First-principles data

Compound & Symmetry & System & Functional & Remark & Result \\
\hline
Sc$_{2}$Si$_{5}$Sb$_{3}$ & P3m1 & - & r2SCAN+rVV10 & - & magnetic moment 0.00 Bohr magnetons per atom \\
Re$_{3}$Ti$_{5}$Sr$_{8}$O$_{24}$ & Pm$\bar{3}$m & - & r2SCAN+U & - & E$_{f}$ -3.07 eV/atom \\
K2NiF4-type Ba2RuO4 & I4/mmm & - & PBEsol+DMFT at 600 K, paramagnetic & - & m*/m$_{band}$ (DMFT) 2.60; Sommerfeld parameter γ per f.u. in dynamical mean-field theory (DMFT) 25.2 mJ/(mol K²); largest equal-time local moment ⟨m_z²⟩^(1/2) from dynamical mean-field theory (DMFT) 1.86 Bohr magnetons; maximum persistent local moment μ$_{loc}$ (one Cartesian component, paramagnetic DMFT) 1.20 Bohr magnetons; theoretical paramagnetic-phase band gap from dynamical mean-field theory 0.0 eV \\
CmCo$_{2}$ & I4$_{1}$/amd & - & r2SCAN & - & atomic volume 15.8 Å3/atom \\
NiTaB (001) surface & Pnma & no spin & r2SCAN & - & vacuum work function 4.53 eV \\
Ni$_{5}$SbSe$_{2}$ & I4/mmm & - & derived from a Pourbaix diagram (r2SCAN, with tabulated energies of ions and oxides) & - & maximum aqueous decomposition free energy per nickel atom between −0.2 and 0.2 V at pH 14 0.17 eV \\
GaC$_{3}$ & R$\bar{3}$m & - & r2SCAN & - & theoretical density 4.84 g/cc; cohesive energy (E$_{coh}$) 6.10 eV/atom; electronic DOS g(E$_{F}$) 0.008 per eV per atom \\
W$_{7}$Mg$_{3}$N$_{12}$ & P$\bar{3}$1m & - & r2SCAN & - & theoretical density 11.32 g/cc; E$_{compound}$ − E$_{competing}$ phases 2 meV/atom; cohesive energy (E$_{coh}$) 6.22 eV/atom; electronic DOS g(E$_{F}$) 0.02 per eV per atom \\
GaIn$_{2}$Hf$_{3}$ & P6$_{3}$/mmc & - & r2SCAN & - & theoretical density 10.86 g/cc; E$_{compound}$ − E$_{competing}$ phases 190 meV/atom; cohesive energy (E$_{coh}$) 4.64 eV/atom; electronic DOS g(E$_{F}$) 0.61 per eV per atom \\
RhLu$_{3}$O$_{6}$ & R$\bar{3}$ & - & HSE06 with spin-orbit coupling & - & HSE06+SOC band gap 3.89 eV; VBM spin splitting (HSE06) 0.000 meV; linear spin-splitting coefficient at the valence band maximum (HSE06) 0.00 eV Å; HSE06 Rashba fraction of the VBM spin texture 0.00 %; HSE06 spin-splitting energy ΔE at the CBM 0.000 meV; CBM k-linear spin-splitting strength (HSE06+SOC) 0.00 eV Å \\
OsAlO$_{4}$ & I4$_{1}$md & - & r2SCAN & - & shear modulus 116 GPa; tensile modulus 301 GPa \\
V$_{2}$PdS$_{4}$ & C2/m & - & r2SCAN & - & magnetic moment 0.00 Bohr magnetons per atom \\
FeSc & Pmc2$_{1}$ & - & r2SCAN & the magnetic order is undecided & maximum magnetic moment on an individual atom 2.49 Bohr magnetons; magnetisation μ$_{0M}$ 0.55 T; magnitude of the spin polarisation of the Fermi-level density of states 7 %; energy of the lowest non-ferromagnetic order relative to the ferromagnetic state 3 meV per magnetic atom \\
AlYB$_{4}$ & Cmmm & - & r2SCAN, harmonic & - & lowest zone-center optical phonon frequency from r2SCAN (imaginary modes shown as negative) 172 cm-1; frequency of the top phonon branch at Γ at the r2SCAN level, ignoring LO-TO splitting 935 cm-1; minimum r2SCAN phonon frequency at cell-doubling zone-boundary points (negative if imaginary) 119 cm-1; largest imaginary phonon frequency (r2SCAN, given as negative, 0 if none) 0 cm-1; maximum phonon frequency (r2SCAN) 947 cm-1; avg. phonon freq. (DFT, r2SCAN) 490 cm-1 \\
InScAg$_{2}$Te$_{4}$ (101) surface & I$\bar{4}$ & - & r2SCAN & may be polar & specific surface energy 0.37 J/m^2 \\
Be$_{3}$Mo & Pm$\bar{3}$m & - & the RPA on the rivals' mixture (on r2SCAN's orbitals) & - & energy above the mixture of competing phases (RPA) 26 meV/atom \\
Mg$_{2}$ScCr$_{3}$O$_{12}$C$_{2}$ & P1 & - & r2SCAN & the magnetic order is undecided & maximum magnetic moment on an individual atom 2.30 Bohr magnetons; magnetisation μ$_{0M}$ 0.00 T; energy of the lowest non-ferromagnetic order relative to the ferromagnetic state -131 meV per magnetic atom \\
ZnV$_{4}$Si$_{3}$ & C2/m & - & r2SCAN & - & atomic volume 13.1 Å3/atom \\
CBi & P2 & - & r2SCAN+rVV10 & - & theoretical density 8.46 g/cc; E$_{compound}$ − E$_{competing}$ phases 19 meV/atom; cohesive energy (E$_{coh}$) 5.11 eV/atom; electronic DOS g(E$_{F}$) 0.07 per eV per atom \\
Mn$_{2}$O$_{5}$P & C2/c & - & HSE06 & - & magnetic moment 0.12 Bohr magnetons per atom \\
BeNb$_{4}$Si (100) surface & P4/mcc & - & r2SCAN & - & vacuum work function 4.32 eV \\
GaYBa$_{2}$Te$_{5}$ & Cmc2$_{1}$ & - & r2SCAN & - & E$_{f}$ -1.55 eV/atom \\
LaThMo2O7 & Imma & - & r2SCAN+U & - & bulk elastic modulus 190 GPa \\
Li2(B2H7)(BH4) & Cmmm & - & r2SCAN & - & E$_{f}$ -0.27 eV/atom \\